With LDA, we obtain for SrMgO2 (space group R-3m) a stiffness matrix element C33 of 260.6 GPa, a stiffness matrix element C44 of 79.98 GPa, a polycrystalline Poisson's ratio ν (Hill average) of 0.278, a longitudinal sound speed in the polycrystalline material of 6.669 km/s, a polycrystalline transverse sound velocity of 3.700 km/s and a Debye temperature from elastic wave velocities of 528.1 K.
Calculations on BaSrZr2O6 (space group P4/mmm) with PBE yield a stiffness matrix element C33 of 301.6 GPa, a stiffness matrix element C44 of 78.26 GPa, a polycrystalline Poisson's ratio ν (Hill average) of 0.249, a longitudinal sound speed in the polycrystalline material of 6.946 km/s, a polycrystalline transverse sound velocity of 4.013 km/s and a Debye temperature from elastic wave velocities of 540.7 K.
With PBEsol, we obtain for Pb2CGe (space group P3m1, #156) a stiffness matrix element C33 of 98.54 GPa and a stiffness matrix element C44 of 17.87 GPa.
When HfB2 (P6/mmm) is measured, the Poisson's ratio is 0.12 (298 K) and the Debye temperature is 550 K. With PBE, we obtain for AlB2-type HfB2 (space group P6/mmm) a stiffness matrix element C33 of 448.3 GPa, a stiffness matrix element C44 of 260.2 GPa, a polycrystalline Poisson's ratio ν (Hill average) of 0.132, a longitudinal sound speed in the polycrystalline material of 7.180 km/s, a polycrystalline transverse sound velocity of 4.673 km/s and a Debye temperature from elastic wave velocities of 709.1 K.
When WSe2 (2H, P63/mmc) is measured, the C33 is 52.1 GPa (few layers, 300 K, Raman spectroscopy with linear chain analysis) and the C44 is 18.6 GPa (few layers, 300 K, Raman spectroscopy with linear chain analysis). Calculations on 2H-WSe2 (space group P63/mmc, #194) with GFN1-xTB (tight binding) yield a stiffness matrix element C33 of 77.27 GPa, a stiffness matrix element C44 of 17.53 GPa and a polycrystalline Poisson's ratio ν (Hill average) of 0.207.
Calculations on Al2GaSb3 (space group I-4m2, #119) with PBE+D3(BJ) yield a stiffness matrix element C33 of 81.46 GPa and a stiffness matrix element C44 of 38.73 GPa.
Calculations on HfSnSSe3 (space group P3m1) with PBE+D3(BJ) yield a stiffness matrix element C33 of 38.62 GPa, a stiffness matrix element C44 of 11.34 GPa and a polycrystalline Poisson's ratio ν (Hill average) of 0.233.
With PBEsol, we obtain for Zn2Mg2S3Se (space group P3m1, #156) a stiffness matrix element C33 of 112.0 GPa, a stiffness matrix element C44 of 17.81 GPa, a polycrystalline Poisson's ratio ν (Hill average) of 0.343, a longitudinal sound speed in the polycrystalline material of 5.225 km/s, a polycrystalline transverse sound velocity of 2.552 km/s and a Debye temperature from elastic wave velocities of 306.2 K.
Calculations on Bi2Mg2Ca (space group P-3m1, #164) with PBEsol yield a stiffness matrix element C33 of 62.26 GPa, a stiffness matrix element C44 of 26.16 GPa, a polycrystalline Poisson's ratio ν (Hill average) of 0.241, a longitudinal sound speed in the polycrystalline material of 3.505 km/s, a polycrystalline transverse sound velocity of 2.048 km/s and a Debye temperature from elastic wave velocities of 219.0 K.
With PBE, we obtain for CuScTe2 (space group P3m1, #156) a stiffness matrix element C33 of 83.73 GPa, a stiffness matrix element C44 of 22.23 GPa, a polycrystalline Poisson's ratio ν (Hill average) of 0.315, a longitudinal sound speed in the polycrystalline material of 3.871 km/s, a polycrystalline transverse sound velocity of 2.012 km/s and a Debye temperature from elastic wave velocities of 225.2 K.
Calculations on GaAlAsP3 (space group P3m1) with PBEsol yield a stiffness matrix element C33 of 109.6 GPa and a stiffness matrix element C44 of 43.63 GPa.
Calculations on ordered W0.5Mo0.5Te2 (space group P-6m2, #187) with rev-vdW-DF2 yield a stiffness matrix element C33 of 46.86 GPa, a stiffness matrix element C44 of 20.86 GPa and a polycrystalline Poisson's ratio ν (Hill average) of 0.185.
With r²SCAN+rVV10, we obtain for In4TeSe2S (space group P3m1, #156) a stiffness matrix element C33 of 32.03 GPa, a stiffness matrix element C44 of 9.69 GPa and a polycrystalline Poisson's ratio ν (Hill average) of 0.267.
Experimentally, Si3N4 (P63/m) has a C33 of 600 GPa (β, whiskers) and a C44 of 108 GPa (β, single crystal). With vdW-DF, we obtain for beta-Si3N4 (space group P63/m) (started as P63/m) a stiffness matrix element C33 of 513.6 GPa and a stiffness matrix element C44 of 103.9 GPa.
With PBEsol, we obtain for tetragonal WO3 (space group P4/nmm, #129) a stiffness matrix element C33 of 240.5 GPa and a stiffness matrix element C44 of 60.82 GPa.
With PBEsol, we obtain for TaSe4 (space group P4/mcc, #124) a stiffness matrix element C33 of 139.1 GPa, a stiffness matrix element C44 of 26.55 GPa, a polycrystalline Poisson's ratio ν (Hill average) of 0.227, a longitudinal sound speed in the polycrystalline material of 3.742 km/s, a polycrystalline transverse sound velocity of 2.225 km/s and a Debye temperature from elastic wave velocities of 261.2 K.
Calculations on D022 Al3V (space group I4/mmm, #139) with LDA yield a stiffness matrix element C33 of 292.4 GPa, a stiffness matrix element C44 of 114.8 GPa, a polycrystalline Poisson's ratio ν (Hill average) of 0.174, a longitudinal sound speed in the polycrystalline material of 8.493 km/s, a polycrystalline transverse sound velocity of 5.337 km/s and a Debye temperature from elastic wave velocities of 725.2 K.
With PBEsol, we obtain for CdZnS2 (space group P3m1) (on the lattice of CdZnSe2) a stiffness matrix element C33 of 79.36 GPa, a stiffness matrix element C44 of 21.10 GPa, a polycrystalline Poisson's ratio ν (Hill average) of 0.223, a longitudinal sound speed in the polycrystalline material of 4.010 km/s, a polycrystalline transverse sound velocity of 2.395 km/s and a Debye temperature from elastic wave velocities of 269.1 K.
In experiments on YAlO3 (Pnma), the longitudinal speed of sound is 8.13 km/s (at room temperature, from the elastic moduli and density). In experiments on YAlO3 (perovskite structure, Pnma), the transverse speed of sound is 4.57 km/s (polycrystal). With SCAN, we obtain for YAlO3 (space group R32) a stiffness matrix element C33 of 235.4 GPa, a stiffness matrix element C44 of 80.76 GPa, a polycrystalline Poisson's ratio ν (Hill average) of 0.307, a longitudinal sound speed in the polycrystalline material of 7.924 km/s, a polycrystalline transverse sound velocity of 4.181 km/s and a Debye temperature from elastic wave velocities of 620.0 K.
In experiments on ZrB2 (P6/mmm), the C33 is 436 GPa (single crystal, 300 K, rectangular parallelepiped resonance), the C44 is 248 GPa (hexagonal), the Poisson's ratio is 0.144 (298 K) and the Debye temperature is 910 K. With r2SCAN, we obtain for AlB2-type ZrB2 (space group P6/mmm, #191) a stiffness matrix element C33 of 441.5 GPa, a stiffness matrix element C44 of 257.1 GPa, a polycrystalline Poisson's ratio ν (Hill average) of 0.131, a longitudinal sound speed in the polycrystalline material of 9.617 km/s, a polycrystalline transverse sound velocity of 6.267 km/s and a Debye temperature from elastic wave velocities of 940.5 K.
With PBE, we obtain for PbCdS2 (space group R-3m) a stiffness matrix element C33 of 92.64 GPa, a stiffness matrix element C44 of 25.96 GPa, a polycrystalline Poisson's ratio ν (Hill average) of 0.330, a longitudinal sound speed in the polycrystalline material of 3.732 km/s, a polycrystalline transverse sound velocity of 1.881 km/s and a Debye temperature from elastic wave velocities of 218.4 K.
Calculations on WN2 (space group P63/mmc, #194) with PBEsol yield a stiffness matrix element C33 of 1015 GPa, a stiffness matrix element C44 of 240.8 GPa, a polycrystalline Poisson's ratio ν (Hill average) of 0.240, a longitudinal sound speed in the polycrystalline material of 7.503 km/s, a polycrystalline transverse sound velocity of 4.387 km/s and a Debye temperature from elastic wave velocities of 685.3 K.
Calculations on Ru2CaSrO6 (space group P4/mmm, #123) with PBEsol yield a stiffness matrix element C33 of 312.4 GPa, a stiffness matrix element C44 of 54.75 GPa, a polycrystalline Poisson's ratio ν (Hill average) of 0.329, a longitudinal sound speed in the polycrystalline material of 6.867 km/s, a polycrystalline transverse sound velocity of 3.464 km/s and a Debye temperature from elastic wave velocities of 508.5 K.
Calculations on CsGeCl3 (space group R3m, #160) with PBEsol yield a stiffness matrix element C33 of 22.03 GPa, a stiffness matrix element C44 of 13.40 GPa, a polycrystalline Poisson's ratio ν (Hill average) of 0.194, a longitudinal sound speed in the polycrystalline material of 2.790 km/s, a polycrystalline transverse sound velocity of 1.719 km/s and a Debye temperature from elastic wave velocities of 182.8 K.